Measurements on Ba3 Er4 O9 (R3) find a volume of 16.76 Å³/atom (diffraction). When Ba3 Er4 O9 [R32, No. 155] is calculated with DFT-PBE, the atomic volume is 16.9 Å^3/atom.